When the (100) surface of NbPt (Pmma) (11.5 Å film) is calculated with DFT-PBEsol, the density of states within about 0.2 eV of the Fermi level is 0.961 states/eV per atom.
When a (11-20)-oriented film of Ni2CuIn2 (slab thickness of about 8 Å, indexed in the ordered cell, In atoms nearest the surface replaced with Al) is calculated with HISS (remark: doubtful), the density of states within about 0.2 eV of the Fermi level is 0.373 states/eV per atom.
We ran TM on RbInPo (Cmcm, orthorhombic) and found that its density of states within about 0.2 eV of the Fermi level is 0.100 states/eV per atom.
When the (010) surface of Au3GeSb (P-1) (12.4 Å film) is calculated with HSEsol, the density of states within about 0.2 eV of the Fermi level is 0.320 states/eV per atom.
We ran r²SCAN+D4+SOC on a two-dimensional crystal of Bi3Te4 (R-3m, rhombohedral) (1 monolayer) and found that its density of states within about 0.2 eV of the Fermi level is 0.419 states/eV per atom.
We ran r²SCAN-L on the (110) facet of fluorite protactinium dioxide (film thickness 9.5 Å) and found that its density of states within about 0.2 eV of the Fermi level is 1.293 states/eV per atom.
When the (10-10) surface of Hf3C2N (P-3m1) (8.4 Å film) is calculated with vdW-DF-cx, the density of states within about 0.2 eV of the Fermi level is 0.547 states/eV per atom.
When the (010) facet of La6GeTe3S2 (C2/m, monoclinic) (film thickness 12.9 Å) is calculated with DFT-HSE06, the density of states within about 0.2 eV of the Fermi level is 0.446 states/eV per atom.
We ran DFT-PBEsol on the (101) facet of RhSn2 (I4/mcm, tetragonal) (film thickness 6.4 Å) and found that its density of states within about 0.2 eV of the Fermi level is 0.485 states/eV per atom.
We ran r²SCAN+SOC on the (110) surface of WRh3Al2 (P4/mmm) (12.1 Å film) and found that its density of states within about 0.2 eV of the Fermi level is 0.388 states/eV per atom.
We ran DFT-r2SCAN on the (010) facet of ordered Mg0.5Zn1.5Rh (P21/m, monoclinic) (film thickness 6.0 Å) and found that its density of states within about 0.2 eV of the Fermi level is 0.389 states/eV per atom.
We ran MVS on the (110) facet of MgFeIr2 (Fm-3m, cubic) (film thickness 4.3 Å) and found that its density of states within about 0.2 eV of the Fermi level is 0.764 states/eV per atom, its spin polarisation near the Fermi level is -15.81 % and its largest spin moment on one atom is 3.180 μB.
We ran DFT-r2SCAN on the (110) facet of Zr6N5 (C2/m, monoclinic) (film thickness 4.6 Å) and found that its density of states within about 0.2 eV of the Fermi level is 0.640 states/eV per atom.
We ran DFT-PBEsol on CoNi3Al3 (Imm2) and found that its density of states within about 0.2 eV of the Fermi level is 0.848 states/eV per atom, its spin polarisation near the Fermi level is -38.20 % and its largest spin moment on one atom is 0.799 μB.
We ran HSE06+D3(BJ) on a sheet of TaMoS2Se2 (P2/m) (2 layers) and found that its density of states within about 0.2 eV of the Fermi level is 0.323 states/eV per atom.
We ran DFT-HSE06 on PtPdZn4 (C2/m, monoclinic) and found that its density of states within about 0.2 eV of the Fermi level is 0.228 states/eV per atom.
We ran DFT-r2SCAN on the (311) surface of Te (Pm-3m) (10.5 Å film) and found that its density of states within about 0.2 eV of the Fermi level is 0.437 states/eV per atom.
When the (100) facet of SrMg2Zn2 (I4/mmm, tetragonal) (film thickness 11.0 Å) is calculated with HSEsol, the density of states within about 0.2 eV of the Fermi level is 0.490 states/eV per atom.
We ran r²SCAN+rVV10+SOC on the (101) facet of Ta8Mo (I4/mmm, tetragonal) (film thickness 12.3 Å) (remark: doubtful) and found that its density of states within about 0.2 eV of the Fermi level is 1.022 states/eV per atom.
When hcp aluminum (P63/mmc, hexagonal) is calculated with BLYP, the density of states within about 0.2 eV of the Fermi level is 0.407 states/eV per atom and the mean Fermi velocity is 15.04 10⁵ m/s.
When a (010)-oriented film of Ag2SnSe3 (t_film ≈ 13 Å, surface ∥ parent {110}_cubic, outermost Se → Te) is calculated with DFT-PBEsol, the density of states within about 0.2 eV of the Fermi level is 0.192 states/eV per atom.
We ran DFT-PBEsol on the (110) facet of MoPd2 (Cmcm, orthorhombic) (film thickness 8.3 Å) and found that its density of states within about 0.2 eV of the Fermi level is 1.062 states/eV per atom.
We ran N12 on a (10-11) film of Co5Te6 (about 11 Å thick) and found that its density of states within about 0.2 eV of the Fermi level is 0.857 states/eV per atom.
When a (100)-oriented film of MgSnP (slab thickness of about 9 Å, surface indexed in the ordered cell) is calculated with DFT-r2SCAN (remark: doubtful), the density of states within about 0.2 eV of the Fermi level is 0.302 states/eV per atom.
When the (10-10) surface of ScMoO2 (R-3m) (8.7 Å film) is calculated with DFT-HSE06 (remark: doubtful: the cells may differ in a second way, such as a distortion that only some of them made, so their differences needn't come from the stated change), the density of states within about 0.2 eV of the Fermi level is 0.231 states/eV per atom.
When PrMnSi (P4/nmm, tetragonal) is calculated with DFT-r2SCAN, the density of states within about 0.2 eV of the Fermi level is 1.088 states/eV per atom, the spin polarisation near the Fermi level is 20.77 % and the largest spin moment on one atom is 3.744 μB. When PrMnSi (Pmmn) is measured, the ordered moment is 2.86 μB (for Mn, 2 K, neutron powder diffraction).
When the (100) facet of Sc3CAs (Cmcm, orthorhombic) (film thickness 3.5 Å) is calculated with DFT-r2SCAN, the density of states within about 0.2 eV of the Fermi level is 1.043 states/eV per atom.
We ran DFT-r2SCAN on the (10-10) facet of Y4AuCu2Zn (R-3m, rhombohedral) (film thickness 5.7 Å) and found that its density of states within about 0.2 eV of the Fermi level is 0.792 states/eV per atom.
When the (001) facet of TaIr2 (I41/amd, tetragonal) (film thickness 12.0 Å) is calculated with HSE03, the density of states within about 0.2 eV of the Fermi level is 0.478 states/eV per atom.
When Co2PtAl3 (P4/mmm, tetragonal) is calculated with HISS, the density of states within about 0.2 eV of the Fermi level is 0.168 states/eV per atom.
When NbIrIn (P-62m, hexagonal) is calculated with DFT-r2SCAN, the density of states within about 0.2 eV of the Fermi level is 0.405 states/eV per atom.
When the (110) facet of Sr4Mg3Zn2 (C2/m, monoclinic) (film thickness 17.0 Å) is calculated with DFT-r2SCAN, the density of states within about 0.2 eV of the Fermi level is 0.822 states/eV per atom.